DFT results

HSEsol run on potassium sodium zinc antimonide (KNa2Zn3Sb3) (Cm, No. 8) finished: calculated band gap = 0.87 eV
r²SCAN+rVV10 run on cesium strontium manganese arsenide (CsSrMn3As3) (P4/nmm, No. 129) finished: formation energy = -0.82 eV per atom
r2SCAN run on sodium uranium osmium oxide (NaUOsO6) (P-31c, No. 163) finished: density = 8.14 g/cm³, cohesive energy = 5.72 eV/atom
r2SCAN run on vanadium(III) nitride (P63/mmc, No. 194) finished: bulk modulus = 353 GPa; vs lab value: VN (Fm-3m): bulk modulus = 268 GPa (single crystal, film, Voigt-Reuss-Hill average of measured single-crystal elastic constants)
r2SCAN run on MgZnPo2 (P-4m2, No. 115) finished: formation energy = -0.53 eV per atom
HSE06 run on cesium copper mercury sulfide (CsCuHgS2) (Cmme, No. 67) finished: calculated band gap = 2.52 eV
PBEsol run on NbMo2O6 (P42/mnm) finished: density = 6.28 g/cm³, states at Fermi level = 0.37 per eV per atom
HSEsol run on Zr3Te2S2Cl4 (P2/m, No. 10) finished: formation energy = -1.63 eV per atom
r²SCANh run on BeAl2SeS3 (Pnma, No. 62) finished: formation energy = -1.21 eV per atom
r2SCAN run on intermetallic Li4GdLuIn2 (P4/mmm, No. 123) finished: calculated band gap = 0.00 eV
r²SCAN+D3 run on CaF2·5H2O (P1, No. 1) finished: density = 1.75 g/cm³, energy above competing phases = 38 meV/atom
PBE run on La2GeP2O2 (P-4m2, No. 115) finished: formation energy = -1.92 eV per atom
r2SCAN run on barium cerium actinium oxide (Ba3CeAcO6) (P3m1, No. 156) finished: shear modulus = 33 GPa, Young's modulus = 87 GPa
r²SCAN+U run on iron zirconium chloride (FeZrCl6) (P312, No. 149) finished: formation energy = -1.76 eV per atom
r2SCAN run on Co7Pt (P4/mmm) finished: largest atomic moment = 2.09 μB, magnetisation = 1.74 T, size of the spin polarisation at Fermi level = 60 %, lead of parallel spins over the best other order = 71 meV per magnetic atom
r²SCAN+U run on lanthanum cobaltate (P-1, No. 2) finished: volume = 11.5 Å³ per atom; vs lab value: LaCoO3 (Pm-3m): volume = 11.15 Å³/atom (diffraction)
PBE run on Li2(HF2)F (R-3m, No. 166) finished: calculated least direct gap = 8.00 eV
r2SCAN run on K2Au3Si2 (R-3m) finished: volume = 26.4 Å³ per atom
r²SCAN+U run on actinium nickel cobalt oxide (Ac2NiCoO6) (P4/mmm, No. 123) finished: density = 9.25 g/cm³, energy above competing phases = 9 meV/atom, states at Fermi level = 0.11 per eV per atom
r2SCAN run on intermetallic LaAgAu (Pnma, No. 62), no spin finished: density = 10.17 g/cm³, cohesive energy = 4.04 eV/atom, states at Fermi level = 0.609 per eV per atom
r2SCAN run on intermetallic Li4In (I4/m, No. 87) finished: formation energy = -0.24 eV per atom
r²SCAN+rVV10 run on intermetallic CsHg2 (Imma, No. 74) finished: magnetic moment = 0.00 μB per atom
r2SCAN run on BaZn2Bi2 (Pnma) finished: volume = 29.9 Å³ per atom
PBE run on Cs2Au3S2I (R-3m, No. 166) finished: volume = 40.2 Å³ per atom